DFT results

BaPd2Ge [R-3m]
functional: SevenNet-l3i5 (machine-learned potential)
lowest optical phonon at the zone centre (negative if imaginary): 51.30 cm⁻¹

orthorhombic ZrMg<sub>2</sub>O<sub>4</sub> [Imma]
functional: DFT (PBEsol)
formation energy: -3.01 eV/atom

Li2Bi2O2SSe [P4mm]
functional: BEEF-vdW
formation energy: -1.15 eV/atom

tetragonal Ni<sub>4</sub>GeSi [P4/mmm]
functional: HSE06 hybrid DFT
remark: without LO-TO splitting
highest zone-center phonon: 419 cm-1

trigonal SnPb<sub>5</sub>S<sub>4</sub>Se<sub>2</sub> [P-3m1]
functional: DFT (PBEsol)
remark: without LO-TO splitting
highest zone-center phonon: 225 cm-1

cubic CdMgRb<sub>2</sub>F<sub>6</sub> [Fm-3m], (001) biaxial strain, ε = +2.25%
functional: DFT (PBEsol)
energy relative to the unstrained cell: 5.976 meV/atom
mean in-plane stress, positive in tension: 2.688 GPa

Ga5N4As [I-4m2], on the lattice of Al5N4As
functional: PET-OMAD-S (machine-learned potential)
lowest optical phonon at the zone centre (negative if imaginary): 68.47 cm⁻¹

tetragonal SnFe<sub>6</sub>Ge [P4/mmm], fixed Fe<sub>6</sub>AlGe cell
functional: r2SCAN+rVV10
magnetic moment: 1.87 μB/atom

Y₂MnFe₃Al₄C₂ [Fmmm]
functional: PET-OMat-S (machine-learned potential)
bulk modulus: 146 GPa

triclinic Ga<sub>2</sub>Al<sub>2</sub>SrS<sub>7</sub> [P-1]
functional: r2SCAN+rVV10
formation energy: -1.34 eV/atom

BePbZnCdS4 [I-4]
functional: DD-PBE0
theoretical band gap: 1.88 eV

orthorhombic Ni<sub>4</sub>YGe [Cmmm]
functional: DFT (PBEsol)
formation energy: -0.54 eV/atom

Pd2Tl3 [P-3m1]
functional: DFT (PBEsol)
elastic constant C33: 154.1 GPa
elastic constant C44: 25.46 GPa
Poisson's ratio (Hill average): 0.366
longitudinal speed of sound in a polycrystal: 3.008 km/s
transverse speed of sound in a polycrystal: 1.382 km/s
elastic Debye temperature: 166.6 K

orthorhombic RbPSSe<sub>2</sub> [Immm]
functional: PET-OMAD-S (machine-learned potential)
lowest optical phonon at the zone centre (negative if imaginary): 28.21 cm⁻¹

orthorhombic Ti<sub>3</sub>HfGe<sub>2</sub> [Fmm2]
functional: HSE06 hybrid DFT
bulk modulus: 143 GPa

rhombohedral InHf<sub>2</sub>N [R3m]
functional: r2SCAN-L
volume: 16.8 Å³/atom

rhombohedral PtHf<sub>2</sub>Se<sub>6</sub> [R-3]
functional: DFT-LDA
hole mass (harmonic mean over directions): 0.275 m_e

Zn3CdSb4P4 [P1]
functional: r2SCAN meta-GGA
highest zone-centre vibration of the computed cell: 422.5 cm⁻¹
energy of mixing from CdSbP and ZnSbP in the C2 structure: 6.520 meV/atom

alpha-PbO2-type SnO2 [Pbcn], +5.4% shear strain between [010] and [100]
functional: DSH
theoretical band gap: 4.24 eV
measured: SnO2 (Pbcn): band gap = 3.74 eV (film, optical transmission)

YHgNS [R-3m]
functional: r2SCAN+D3(BJ)
remark: without LO-TO splitting
highest zone-center phonon: 324 cm-1

orthorhombic CaSrBa<sub>2</sub> [Cmm2]
functional: DFT (PBEsol)
formation energy: 0.02 eV/atom

hexagonal AlAg<sub>3</sub> [P6<sub>3</sub>/mmc]
functional: r2SCAN meta-GGA
formation energy: -0.03 eV/atom

tetragonal magnesium boronitride (Mg<sub>3</sub>BN<sub>3</sub>) [P4/mmm], (001) biaxial strain, ε = -1%
functional: r2SCAN meta-GGA
volume: 10.4 Å³/atom
measured: unstrained Mg3BN3 (P63/mmc): volume = 12.46 Å³/atom (diffraction)

monoclinic mercury(II) selenide (HgSe) [C2/m]
functional: rVV10
theoretical band gap: 0.00 eV
measured: HgSe (F-43m): band gap = 0.0 eV (zero-gap material)

tetragonal Au<sub>3</sub>Pt [P4/mmm]
functional: r2SCAN meta-GGA
lattice constant a: 2.902 Å
lattice constant c: 8.028 Å
density: 19.30 g/cm³
mean distance to the nearest neighbour: 2.852 Å
mean distance from Au to its 12 nearest neighbours: 2.889 Å

hexagonal AgTi<sub>3</sub>N [P6<sub>3</sub>/mmc]
functional: PET-OMat-S (machine-learned potential)
remark: without LO-TO splitting
highest zone-center phonon: 797 cm-1

orthorhombic GaKH<sub>2</sub> [Cmcm]
functional: PET-OMAD-S (machine-learned potential)
formation energy: -0.24 eV/atom

monoclinic KRbCs<sub>2</sub>F<sub>4</sub> [P2/m]
functional: r2SCAN+D3(BJ)
volume: 23.3 Å³/atom

cubic HfMg<sub>4</sub>SiO<sub>8</sub> [F-43m]
functional: DD-r2SCANH
theoretical smallest direct gap: 8.033 eV

omega-Nb [P6/mmm], +3% uniaxial strain along [1-100]
functional: PET-OMAD-S (machine-learned potential)
lowest optical phonon at the zone centre (negative if imaginary): -177.7 cm⁻¹

hexagonal TaVCN [P-6m2]
functional: DFT (PBEsol)
elastic constant C13: 108.7 GPa
elastic constant C33: 670.9 GPa
elastic constant C44: 126.0 GPa
Drude plasma energy (mean over directions): 5.366 eV
Drude plasma energy (in the basal plane): 4.496 eV
Drude plasma energy (along c): 6.779 eV

tetragonal gallium monophosphide (GaP) [P4<sub>2</sub>/mnm]
functional: DFT (PBEsol)
highest zone-centre vibration of the computed cell: 394.8 cm⁻¹